Calculated properties

33R-CSi (R3m, #160), -1% biaxial strain in the (11-20) plane | HSE06 | calculated band-gap energy: 2.77 eV; vs measured: unstrained CSi (33R, R3m): band gap 3.0 eV (4.2 K)
Ruddlesden-Popper O4Sr2Ti (I4/mmm, #139), +0.5% biaxial strain in the (110) plane | HSE06 | calculated band-gap energy: 3.54 eV; vs measured: unstrained O4Sr2Ti (I4/mmm): band gap 3.52 eV (powder, 295 K, diffuse reflectance)
BSeTiZr (P-6m2, #187), on the lattice of ZrTiCSe | BEEF-vdW | calculated band-gap energy: 0.00 eV
Al4S4SeTe (Cm, #8), -1.5% biaxial strain in the (100) plane | HSE06+D3(BJ) | calculated band-gap energy: 1.23 eV
B2S3 (Cmc21, #36) | LDA | calculated band-gap energy: 1.70 eV; vs measured: B2S3 (phase not stated): band gap 3.7 eV
4H-S2Sn, +3.6% shear strain between [0001] and [1-100] | evGW0@r2SCAN | calculated band-gap energy: 2.62 eV; vs measured: unstrained S2Sn (4-layer polytype, P63mc): band gap 2.22 eV (optical absorption)
Au2LiNaPb2Te4 (P2, #3), -3% uniaxial strain along [100] | WC | calculated band-gap energy: 0.64 eV
O6ScTaZr (P42nm, #102), -1.2% biaxial strain in the (001) plane | B1WC | calculated band-gap energy: 4.80 eV
Ba3S7Ti2 (I4/mmm, #139), at 2 GPa | HSE06 (remark: doubtful) | calculated band-gap energy: 0.58 eV
La4Pt (P2/m, #10) | HISS (remark: doubtful: it relaxed to a cell whose proportions differ from the given one's by over 8%) | calculated band-gap energy: 0.00 eV
HgMg2Te4Zn (Pmm2, #25), +0.8% biaxial strain in the (100) plane | PBE0 | calculated band-gap energy: 2.37 eV
VSb2 (I4/mcm) | HSEsol | calculated band-gap energy: 0.00 eV
Sr2LaNbO6 (R-3) | AM05 | calculated band-gap energy: 3.23 eV
GeO4Zr (Cmmm, #65) | LDA | calculated band-gap energy: 1.22 eV
Zr3NiN (Cmcm) | HSE06 | calculated band-gap energy: 0.00 eV
AlAsB2P2 (Imm2, #44), at 2.5 GPa | PBE0 | calculated band-gap energy: 1.64 eV
Hg4PbSe5 (Imm2, #44), on the lattice of PbHg4S5 | HSE06 (remark: doubtful: a control may not isolate what it is meant to, or may not be quite as described) | calculated band-gap energy: 1.39 eV
CdSiP2 (I-42d) | HISS | calculated band-gap energy: 2.27 eV; vs measured: band gap 2.2 eV
AlC2CsO4S2 (P-1, #2) | mBJ | calculated band-gap energy: 4.39 eV
scheelite-type LuVO4 (I41/a), +2.4% biaxial strain in the (110) plane | TPSSh | calculated band-gap energy: 3.46 eV; vs measured: unstrained LuVO4 (I41/amd): band gap 3.8 eV (single crystal)
AlAs2Ga2InN2 (Pm, #6), +1.5% biaxial strain in the (001) plane | r2SCAN+SOC | calculated band-gap energy: 0.24 eV
Cu4AlGaS6 (Cm), +2.4% biaxial strain in the (001) plane, other dimensions held | r2SCAN+D4 | calculated band-gap energy: 0.00 eV
CsIr3Rb2S6 (Cm, #8), +2% biaxial strain in the (001) plane, other dimensions held | MS-B86bl | calculated band-gap energy: 1.43 eV
Nb3Ru (P4/mmm) | HISS | calculated band-gap energy: 0.00 eV
LuNaSSe (R-3m, #166) | HSE06 | calculated band-gap energy: 3.34 eV
Cd2Zn2SSe3 (P3m1) | r2SCAN+D3(BJ) | calculated band-gap energy: 1.42 eV
In5AlP5As (P3m1) | HSE06 | calculated band-gap energy: 1.29 eV
BiNaO6Sc2 (R3, #146), at 8 GPa | vdW-DF-cx | calculated band-gap energy: 1.38 eV
Ti5Nb (P6/mmm) | HSE06 | calculated band-gap energy: 0.00 eV
CHf3O2 (I4/mmm, #139) | WC | calculated band-gap energy: 0.00 eV
Cs2I4InNa (P2/m, #10) | CAM-B3LYP | calculated band-gap energy: 6.07 eV
Al4AsSb3 (P3m1, #156) | LMBJ | calculated band-gap energy: 0.87 eV